DFT results

revPBE predicts that ordered In0.5Ga0.5P in P3m1 has a calculated Eg (direct) of 0.606 eV. Experimentally, In0.5Ga0.5P (alloy, F-43m) has a band gap of 1.9 eV (295 K). PBEsol predicts that the (110) surface of SnWO4 in I41md (4.8 Å film) has a calculated Eg (direct) of 3.494 eV. Experimentally, bulk SnWO4 (β, P213) has an optical gap of 2.91 eV (powder, microcubes). PBE predicts that the (110) face of PbGe in F-43m (d_slab = 4.5 Å) has a calculated Eg (direct) of 0.807 eV. PBEsol gives the (11-20) face of Ge5Si in P3m1 (8.1-Å-thick slab passivated with hydrogen) a calculated Eg (direct) of 1.165 eV. HSE06 predicts that the (111) face of cuprite (Cu2O) (d_slab = 9.9 Å) has a calculated Eg (direct) of 1.838 eV. When bulk Cu2O (cuprite, Pn-3m) is measured, the band gap is 2.2 eV. r²SCAN+D3(BJ)-ATM gives α-MgH2 in P42/mnm a calculated Eg (direct) of 5.300 eV. HSE06 gives YScInN3 in I4mm a calculated Eg (direct) of 1.755 eV. HSE06@PBE predicts that the (10-10) surface of wurtzite SiGe in P63mc (13.6 Å film, hydrogen-capped) has a calculated Eg (direct) of 1.337 eV. HSE06@PBE predicts that ordered Hf0.5Zr0.5O2 in P21/c has a calculated Eg (direct) of 5.591 eV. PBE gives the (11-20) surface of MgCdTe2 in P3m1 (4.5 Å film) a calculated Eg (direct) of 2.993 eV. PBEsol gives ordered Mg0.2Zn0.8S in Imm2 a calculated Eg (direct) of 2.257 eV. GLLB-SC predicts that HfSSe in P3m1 has a calculated Eg (direct) of 2.377 eV. BLYP gives the (11-20) face of CuGaAsBr in R3m (d_slab = 8.1 Å) a calculated Eg (direct) of 1.303 eV. PBEsol gives the (100) face of YSc2InN4 in I-4m2 (d_slab = 11.6 Å) a calculated Eg (direct) of 0.977 eV. PBE0@PBE gives the (010) face of ordered Cd0.25Zn0.75O in Cm (d_slab = 6.6 Å) a calculated Eg (direct) of 3.440 eV. In experiments on Cd0.25Zn0.75O (alloy, P63mc), the band gap is 2.46 eV (film, near-band-edge luminescence). PBE+D3(BJ) predicts that the (11-20) face of BeZn3S3Se in P3m1 (d_slab = 9.4 Å) has a calculated Eg (direct) of 2.566 eV. LDA gives a nanosheet of HfZrTiS6 in R3 (2 ML) a calculated Eg (direct) of 1.000 eV. r2SCAN predicts that Cs2PdI6 in I4/mmm has a calculated Eg (direct) of 0.947 eV. HSE06@PBE predicts that a nanosheet of ordered W0.5Mo0.5Se2 in Pmmn (1L) has a calculated Eg (direct) of 2.009 eV. As measured, bulk W0.5Mo0.5Se2 (alloy, P63/mmc) has a smallest direct gap of 1.56 eV (optical absorption at room temperature). HSEsol predicts that the (11-20) surface of Cd2SeTe in P3m1 (4.4 Å film) has a calculated Eg (direct) of 3.042 eV. r2SCAN predicts that the (010) face of LaTaO4 in C2/c (d_slab = 5.7 Å) has a calculated Eg (direct) of 4.599 eV. PBEsol gives the (11-20) face of ordered In0.5Ga0.5As0.5Sb0.5 in R3m (d_slab = 8.6 Å) a calculated Eg (direct) of 0.800 eV. HSE06@PBE predicts that the (10-10) surface of wurtzite GaN in P63mc (5.6 Å film) has a calculated Eg (direct) of 3.062 eV. Experimentally, bulk GaN (P63mc) has a band gap of 3.4 eV (bulk). PBEsol gives the (10-10) face of ordered CsCl0.5Br0.5 in R-3m (d_slab = 4.4 Å) a calculated Eg (direct) of 3.436 eV.